Calculated properties

Compound & Symmetry & Case & Method & Remark & Result & experiment \\
\hline
trirutile Ta2CuO6 & - & uniaxially strained by -4.5% along [110] & PBE0 & - & total magnetic moment per atom 0.11 μB/atom & - \\
SnCu6 & R-3m & (10-10) biaxial strain, ε = +0.75% & PBEsol & - & mean atomic volume 12.9 A^3/atom & - \\
CuUKS3 & Cmcm & - & LDA & - & E_form -1.24 eV per atom & - \\
TaCo2Si2 & I4/mmm & (100) biaxial strain, ε = -2.4% & r²SCAN & - & density of states within about 0.2 eV of the Fermi energy 0.430 states/eV per atom; E_strain 19.87 meV atom⁻¹; average in-plane normal stress (+ tensile, − compressive) -10.87 GPa & - \\
Zn3Ni & I4/mmm & same cell size and shape as NiAu3 & r²SCAN & - & total magnetic moment per atom 0.00 μB/atom & - \\
NiCo3Mn4 & I4/mmm & - & MEAM (force field) & - & lowest Γ-point phonon frequency excluding acoustic modes (imaginary reported as negative) 50.61 cm⁻¹ & - \\
ZnPd2MgSr & I-4m2 & - & HSE06 & - & density of states within about 0.2 eV of the Fermi energy 0.292 states/eV per atom & - \\
SnCu2SrSb2 & P-3m1 & - & LDA & - & E_form -0.28 eV per atom & - \\
Pt3SnS8 & C2/m & (100) biaxial strain, ε = -1.2% & r²SCAN+rVV10 & - & longest Pt bond length in the first coordination shell 2.392 angstrom; out-of-plane strain normal to (100) 2.038 % & - \\
GaCuF4 & P-43m & 4 GPa & r²SCAN & - & density of states within about 0.2 eV of the Fermi energy 1.234 states/eV per atom & - \\
PtCo4Fe5 & P4/mmm & uniaxially strained by +1.2% along [001] & PET-OMat-S (machine-learned potential) & - & mean atomic volume 12.0 A^3/atom & - \\
AlPt3 & Cmmm & - & optB88-vdW & - & density of states within about 0.2 eV of the Fermi energy 0.494 states/eV per atom; mean Fermi speed 4.577 10⁵ m/s & - \\
AlScGa4Y2N8 & Amm2 & - & r²SCAN50 & - & calculated direct band gap 5.809 eV; optical transition energy (median) 10.35 eV & - \\
CrPSe4 & C2/m & - & vdW-DF-C09 & - & total magnetic moment per atom 0.40 μB/atom & - \\
Ga4YLaCa2Si4 & C2/m & - & r²SCAN & - & average distance from the Ga site to its 3 nearest neighbors 2.401 angstrom & - \\
Cu3BiS4 & P-43m & - & SCAN & - & density of states within about 0.2 eV of the Fermi energy 0.596 states/eV per atom & - \\
C5H5Cl3Hf & P21/m & 1.5 GPa & r²SCAN+D3(BJ) & - & calculated direct band gap 4.104 eV & - \\
GaBAs2 & R3m & - & BEEF-vdW & - & E_form 0.04 eV per atom & - \\
Hg5S3Se2 & Cm & uniaxially strained by +1.6% along [010] & vdW-DF-C09 & - & E_strain 0.670 meV atom⁻¹; stress along the uniaxial loading direction (positive for tension) 0.491 GPa & - \\
Mg2Zn3S2Te3 & R3m & - & r²SCAN & - & hole effective mass mh* harmonically averaged over directions 0.330 m0 & - \\
zircon VLuO4 & - & (001) biaxial strain, ε = -3% & PET-MAD-S 1.6 (machine-learned potential) & - & mean atomic volume 12.2 A^3/atom & unstrained VLuO4 (I41/amd): volume = 12.80 Å³/atom (298 K, diffraction) \\
Ti5TaO12 & C2/m & - & BEEF-vdW & doubtful: it includes the strain energy of another functional's geometry & E_form -3.02 eV per atom & - \\
CaCoF5 & C2/m & - & MACE-MPA-0 (machine-learned potential) & - & mean atomic volume 15.6 A^3/atom & - \\
Zr2WTaS8 & P3m1 & - & rVV10 & - & density of states within about 0.4 eV of the Fermi energy 0.354 states/eV per atom & - \\